First-principles data

TeSe7O18 in R3 was studied in rVV10, where its average volume per atom equals 13.5 A^3/atom.

MgLuAlO4 in Imma was studied in GGA-PBEsol, where its average volume per atom equals 11.5 A^3/atom.

Within rev-vdW-DF2, AgLaTe2 in R-3m is found to have an average volume per atom of 30.9 A^3/atom.

Within r2SCAN+D3(BJ), Mg2 S1 Se4 Zn3 in R3m (+1.6% biaxial strain in the (10-10) plane) is found to have an average volume per atom of 23.4 A^3/atom.

As1 Ba1 Ga1 Rh2 in I4mm was studied in SevenNet-0 (machine-learned potential), where its average volume per atom equals 21.5 A^3/atom.

Hf2 Ir1 Mn3 in R-3m (-2% biaxial strain in the (11-20) plane) was studied in r²SCAN (remark: not the ground state), where its average volume per atom equals 15.6 A^3/atom.

Al2PAs in P3m1 (+2.4% biaxial strain in the (0001) plane) was studied in r2SCANh, where its average volume per atom equals 22.3 A^3/atom.

Within GFN1-xTB (tight binding), Pd7 Tl1 in I4/mmm is found to have an average volume per atom of 16.6 A^3/atom.

Cd1 H6 Ir1 Na1 in F-43m was studied in r2SCAN+SOC, where its average volume per atom equals 9.3 A^3/atom.

Within HISS, Cu2 Ge1 Mg1 Te4 in I-42m (at 6 GPa) is found to have an average volume per atom of 25.8 A^3/atom.

Within r²SCAN, In1 O1 Ti3 in Pm-3m is found to have an average volume per atom of 14.8 A^3/atom.

B2 P1 Sb1 in R3m (+4.5% biaxial strain in the (0001) plane) was studied in r²SCAN, where its average volume per atom equals 16.0 A^3/atom.

Within SevenNet-0 (machine-learned potential), Ga4NAs3 in Amm2 is found to have an average volume per atom of 21.0 A^3/atom.

TiCoSb in P4/nmm was studied in GGA-PBEsol, where its average volume per atom equals 15.9 A^3/atom.

Within PET-OMat-S (machine-learned potential), Cs2NbF4 in I4/mmm is found to have an average volume per atom of 21.8 A^3/atom.

Within GGA-PBEsol, Hf1 O8 Ti1 Zr2 in Pm (+3% biaxial strain in the (001) plane) is found to have an average volume per atom of 20.0 A^3/atom.

In3Ga3AlAs7 in R3m was studied in MACE-MPA-0 (machine-learned potential), where its average volume per atom equals 26.2 A^3/atom.

Al1 Ga1 In4 Sc6 in I4/mmm was studied in GGA-PBEsol, where its average volume per atom equals 20.5 A^3/atom.

Within GGA-PBEsol, Cu5 Pd1 in R32 is found to have an average volume per atom of 12.0 A^3/atom.

Ir1 Rh2 W1 in Cmcm was studied in HSE, where its average volume per atom equals 14.0 A^3/atom.

Al1 Sc2 Zn3 in Cm was studied in PET-OMAD-S (machine-learned potential), where its average volume per atom equals 17.1 A^3/atom.

In the lab, unstrained Se (P3121) shows a volume of 26.10 Å³/atom (diffraction). trigonal Se in P3121 (+0.8% biaxial strain in the (11-20) plane) was studied in PBEsol+D3 (remark: doubtful: it relaxed to a cell whose proportions differ from the given one's by over 8%), where its average volume per atom equals 23.2 A^3/atom.

Within PET-MAD-S 1.6 (machine-learned potential), As3 Bi1 In4 in Amm2 is found to have an average volume per atom of 30.7 A^3/atom.

Cr1 F6 Ge1 in R-3 was studied in GGA-PBEsol, where its average volume per atom equals 13.5 A^3/atom.

Ag2 Hg1 S1 Si1 Te3 in Cm was studied in r²SCAN, where its average volume per atom equals 29.4 A^3/atom.

When Ba3 In2 O6 (I4/mmm) is measured, the volume is 17.33 Å³/atom (diffraction). Within MACE-MPA-0 (machine-learned potential), Ba3 In2 O6 in I4/mmm is found to have an average volume per atom of 18.1 A^3/atom.

Within PET-OMat-S (machine-learned potential), C1 Mo1 V1 in P31m is found to have an average volume per atom of 11.8 A^3/atom.

Within GGA-PBEsol, Cl6 Cs1 In2 Y1 in R3 is found to have an average volume per atom of 34.8 A^3/atom.

Within MACE-MPA-0 (machine-learned potential), BaPd2Sn2 in C2/m (+2.4% uniaxial strain along [100]) is found to have an average volume per atom of 26.5 A^3/atom.

Within r²SCAN, InAlPSb in Pmm2 (at 2 GPa) is found to have an average volume per atom of 26.4 A^3/atom.

LaAuAsH in P3m1 was studied in r²SCAN, where its average volume per atom equals 18.8 A^3/atom.

Within MS1, Cd1 Mg1 S1 Te1 in R3m (-1% biaxial strain in the (0001) plane) is found to have an average volume per atom of 28.5 A^3/atom.